DFT results

PrScO3 in Pnma | DFT-r2SCAN | frequency of the most intense Raman mode: 434 1/cm | strongest Raman peak area as % of total spectral area: 14 | Raman scattering efficiency S of the strongest mode: 67 ×10⁻⁹ per cm per sr | Raman efficiency summed over all modes: 460 ×10⁻⁹ per cm per sr | mean optical dielectric constant: 4.56
orthorhombic ordered Sn$_{0.5}$Ge$_{0.5}$O$_2$ in Cmmm, orthorhombic | DFT-r2SCAN | frequency of the most intense Raman mode: 655 1/cm | strongest Raman peak area as % of total spectral area: 61 | Raman scattering efficiency S of the strongest mode: 54 ×10⁻⁹ per cm per sr | Raman efficiency summed over all modes: 90 ×10⁻⁹ per cm per sr | mean optical dielectric constant: 4.14
monoclinic RuSbS in P2$_1$/c, monoclinic | DFT-r2SCAN | frequency of the most intense Raman mode: 299 1/cm | strongest Raman peak area as % of total spectral area: 25 | Raman scattering efficiency S of the strongest mode: 8800 ×10⁻⁹ per cm per sr | Raman efficiency summed over all modes: 35000 ×10⁻⁹ per cm per sr | mean optical dielectric constant: 18.29
trigonal TiBaTeO$_6$ in P312, trigonal | DFT-r2SCAN | frequency of the most intense Raman mode: 693 1/cm | strongest Raman peak area as % of total spectral area: 45 | Raman scattering efficiency S of the strongest mode: 340 ×10⁻⁹ per cm per sr | Raman efficiency summed over all modes: 750 ×10⁻⁹ per cm per sr | mean optical dielectric constant: 3.70
cubic InTiNi$_2$ in Fm-3m, cubic | DFT-r2SCAN | frequency of the most intense Raman mode: 112 1/cm
α-SnSe in Pnma | r2SCAN+rVV10 and r2SCAN | frequency of the most intense Raman mode: 151 1/cm | strongest Raman peak area as % of total spectral area: 49 | Raman scattering efficiency S of the strongest mode: 84000 ×10⁻⁹ per cm per sr | Raman efficiency summed over all modes: 170000 ×10⁻⁹ per cm per sr | mean optical dielectric constant: 15.09 [experiment: electronic permittivity 18 (single crystal, along b, 295 K, far-infrared reflectance)]
tetragonal Zn$_2$CdMgSe$_4$ in I-42m, tetragonal | r2SCAN+rVV10 and r2SCAN | frequency of the most intense Raman mode: 74 1/cm | strongest Raman peak area as % of total spectral area: 40 | Raman scattering efficiency S of the strongest mode: 110 ×10⁻⁹ per cm per sr | Raman efficiency summed over all modes: 280 ×10⁻⁹ per cm per sr | mean optical dielectric constant: 5.77
monoclinic ordered AgTe$_{0.5}$S$_{1.5}$ in Cc, monoclinic | DFT-r2SCAN | frequency of the most intense Raman mode: 353 1/cm | strongest Raman peak area as % of total spectral area: 39 | Raman scattering efficiency S of the strongest mode: 15000 ×10⁻⁹ per cm per sr | Raman efficiency summed over all modes: 39000 ×10⁻⁹ per cm per sr | mean optical dielectric constant: 7.87
NbOBr3 in P-421m | r2SCAN+rVV10 and r2SCAN | frequency of the most intense Raman mode: 619 1/cm | strongest Raman peak area as % of total spectral area: 48 | Raman scattering efficiency S of the strongest mode: 5700 ×10⁻⁹ per cm per sr | Raman efficiency summed over all modes: 12000 ×10⁻⁹ per cm per sr | mean optical dielectric constant: 4.63
Al4CON2 in I-42m | DFT-r2SCAN | frequency of the most intense Raman mode: 478 1/cm | strongest Raman peak area as % of total spectral area: 57 | Raman scattering efficiency S of the strongest mode: 180 ×10⁻⁹ per cm per sr | Raman efficiency summed over all modes: 320 ×10⁻⁹ per cm per sr | mean optical dielectric constant: 4.62
Ba4SnS5 in I4 | r2SCAN+rVV10 and r2SCAN | frequency of the most intense Raman mode: 243 1/cm | strongest Raman peak area as % of total spectral area: 35 | Raman scattering efficiency S of the strongest mode: 500 ×10⁻⁹ per cm per sr | Raman efficiency summed over all modes: 1400 ×10⁻⁹ per cm per sr | mean optical dielectric constant: 5.29
orthorhombic Ti$_2$CaSrO$_6$ in Pmc2$_1$, orthorhombic | DFT-r2SCAN | frequency of the most intense Raman mode: 63 1/cm | strongest Raman peak area as % of total spectral area: 15 | Raman scattering efficiency S of the strongest mode: 1300 ×10⁻⁹ per cm per sr | Raman efficiency summed over all modes: 8800 ×10⁻⁹ per cm per sr | mean optical dielectric constant: 5.44
rhombohedral barium bismuthate in R-3, rhombohedral | DFT-r2SCAN | frequency of the most intense Raman mode: 517 1/cm | strongest Raman peak area as % of total spectral area: 91 | Raman scattering efficiency S of the strongest mode: 520000 ×10⁻⁹ per cm per sr | Raman efficiency summed over all modes: 570000 ×10⁻⁹ per cm per sr | mean optical dielectric constant: 8.40 [experiment: BaBiO3 (C2/m): electronic permittivity 5 (fit of reflectivity spectra)]
rhombohedral BeZnTe$_2$ in R3m, rhombohedral | r2SCAN+rVV10 and r2SCAN | frequency of the most intense Raman mode: 152 1/cm | strongest Raman peak area as % of total spectral area: 34 | Raman scattering efficiency S of the strongest mode: 410 ×10⁻⁹ per cm per sr | Raman efficiency summed over all modes: 1200 ×10⁻⁹ per cm per sr | mean optical dielectric constant: 7.34
orthorhombic CdMg$_2$TeSe$_2$ in Cmc2$_1$, orthorhombic | r2SCAN+rVV10 and r2SCAN | frequency of the most intense Raman mode: 124 1/cm | strongest Raman peak area as % of total spectral area: 31 | Raman scattering efficiency S of the strongest mode: 150 ×10⁻⁹ per cm per sr | Raman efficiency summed over all modes: 480 ×10⁻⁹ per cm per sr | mean optical dielectric constant: 5.16
monoclinic Li$_6$Rb$_5$B$_{11}$O$_{22}$ in C2, monoclinic | DFT-r2SCAN | frequency of the most intense Raman mode: 578 1/cm | strongest Raman peak area as % of total spectral area: 6 | Raman scattering efficiency S of the strongest mode: 3.3 ×10⁻⁹ per cm per sr | Raman efficiency summed over all modes: 53 ×10⁻⁹ per cm per sr | mean optical dielectric constant: 2.37
orthorhombic SmSeO$_3$Cl in Pnma, orthorhombic | DFT-r2SCAN | frequency of the most intense Raman mode: 866 1/cm | strongest Raman peak area as % of total spectral area: 27 | Raman scattering efficiency S of the strongest mode: 170 ×10⁻⁹ per cm per sr | Raman efficiency summed over all modes: 640 ×10⁻⁹ per cm per sr | mean optical dielectric constant: 3.17
Ca3WO6 in P21/c | DFT-r2SCAN | frequency of the most intense Raman mode: 812 1/cm | strongest Raman peak area as % of total spectral area: 38 | Raman scattering efficiency S of the strongest mode: 210 ×10⁻⁹ per cm per sr | Raman efficiency summed over all modes: 550 ×10⁻⁹ per cm per sr | mean optical dielectric constant: 4.04
Li2ZnSnSe4 in Pc | DFT-r2SCAN | frequency of the most intense Raman mode: 197 1/cm | strongest Raman peak area as % of total spectral area: 28 | Raman scattering efficiency S of the strongest mode: 1200 ×10⁻⁹ per cm per sr | Raman efficiency summed over all modes: 4100 ×10⁻⁹ per cm per sr | mean optical dielectric constant: 5.39
tetragonal SnMg$_2$SiP$_4$ in I-4, tetragonal | DFT-r2SCAN | frequency of the most intense Raman mode: 303 1/cm | strongest Raman peak area as % of total spectral area: 32 | Raman scattering efficiency S of the strongest mode: 1400 ×10⁻⁹ per cm per sr | Raman efficiency summed over all modes: 4300 ×10⁻⁹ per cm per sr | mean optical dielectric constant: 7.97
monoclinic SeS (selenium monosulfide) in C2, monoclinic | r2SCAN+rVV10 and r2SCAN | frequency of the most intense Raman mode: 207 1/cm | strongest Raman peak area as % of total spectral area: 57 | Raman scattering efficiency S of the strongest mode: 17000 ×10⁻⁹ per cm per sr | Raman efficiency summed over all modes: 31000 ×10⁻⁹ per cm per sr | mean optical dielectric constant: 6.38
NaBS2 in R-3c | DFT-r2SCAN | frequency of the most intense Raman mode: 322 1/cm | strongest Raman peak area as % of total spectral area: 23 | Raman scattering efficiency S of the strongest mode: 320 ×10⁻⁹ per cm per sr | Raman efficiency summed over all modes: 1400 ×10⁻⁹ per cm per sr | mean optical dielectric constant: 3.86
hexagonal LiAsF$_6$·3H$_2$O in P6$_3$mc, hexagonal | r2SCAN+rVV10 and r2SCAN | frequency of the most intense Raman mode: 3750 1/cm | strongest Raman peak area as % of total spectral area: 29 | Raman scattering efficiency S of the strongest mode: 39 ×10⁻⁹ per cm per sr | Raman efficiency summed over all modes: 140 ×10⁻⁹ per cm per sr | mean optical dielectric constant: 2.01
cubic CrAg$_3$O$_4$F in P-43m, cubic | DFT-r2SCAN | frequency of the most intense Raman mode: 855 1/cm | strongest Raman peak area as % of total spectral area: 48 | Raman scattering efficiency S of the strongest mode: 8100 ×10⁻⁹ per cm per sr | Raman efficiency summed over all modes: 17000 ×10⁻⁹ per cm per sr | mean optical dielectric constant: 5.50
orthorhombic Mg$_2$PN$_3$ in Cmc2$_1$, orthorhombic | DFT-r2SCAN | frequency of the most intense Raman mode: 1002 1/cm | strongest Raman peak area as % of total spectral area: 42 | Raman scattering efficiency S of the strongest mode: 43 ×10⁻⁹ per cm per sr | Raman efficiency summed over all modes: 100 ×10⁻⁹ per cm per sr | mean optical dielectric constant: 3.97
orthorhombic CaSr$_2$O$_3$ in Fddd, orthorhombic | DFT-r2SCAN | frequency of the most intense Raman mode: 424 1/cm | strongest Raman peak area as % of total spectral area: 29 | Raman scattering efficiency S of the strongest mode: 1.8 ×10⁻⁹ per cm per sr | Raman efficiency summed over all modes: 6.1 ×10⁻⁹ per cm per sr | mean optical dielectric constant: 3.53
WMoS4 in P-3m1 | r2SCAN+rVV10 and r2SCAN | frequency of the most intense Raman mode: 384 1/cm | strongest Raman peak area as % of total spectral area: 29 | Raman scattering efficiency S of the strongest mode: 1100 ×10⁻⁹ per cm per sr | Raman efficiency summed over all modes: 3900 ×10⁻⁹ per cm per sr | mean optical dielectric constant: 11.18
rhombohedral gallium fluoride | DFT-r2SCAN | frequency of the most intense Raman mode: 237 1/cm | strongest Raman peak area as % of total spectral area: 93 | Raman scattering efficiency S of the strongest mode: 46 ×10⁻⁹ per cm per sr | Raman efficiency summed over all modes: 50 ×10⁻⁹ per cm per sr | mean optical dielectric constant: 2.23
tetragonal Y$_2$VO$_8$P in I-4m2, tetragonal | DFT-r2SCAN | frequency of the most intense Raman mode: 927 1/cm | strongest Raman peak area as % of total spectral area: 25 | Raman scattering efficiency S of the strongest mode: 130 ×10⁻⁹ per cm per sr | Raman efficiency summed over all modes: 510 ×10⁻⁹ per cm per sr | mean optical dielectric constant: 3.55
tetragonal Ga$_2$MgSiN$_4$ in I-42m, tetragonal | DFT-r2SCAN | frequency of the most intense Raman mode: 595 1/cm | strongest Raman peak area as % of total spectral area: 36 | Raman scattering efficiency S of the strongest mode: 37 ×10⁻⁹ per cm per sr | Raman efficiency summed over all modes: 100 ×10⁻⁹ per cm per sr | mean optical dielectric constant: 4.78
orthorhombic ordered Hg$_{0.25}$Zn$_{0.75}$S in Pmn2$_1$, orthorhombic | DFT-r2SCAN | frequency of the most intense Raman mode: 275 1/cm | strongest Raman peak area as % of total spectral area: 37 | Raman scattering efficiency S of the strongest mode: 340 ×10⁻⁹ per cm per sr | Raman efficiency summed over all modes: 920 ×10⁻⁹ per cm per sr | mean optical dielectric constant: 6.01
orthorhombic Y$_4$SrBaO$_8$ in Pmc2$_1$, orthorhombic | DFT-r2SCAN | frequency of the most intense Raman mode: 401 1/cm | strongest Raman peak area as % of total spectral area: 9 | Raman scattering efficiency S of the strongest mode: 19 ×10⁻⁹ per cm per sr | Raman efficiency summed over all modes: 200 ×10⁻⁹ per cm per sr | mean optical dielectric constant: 3.93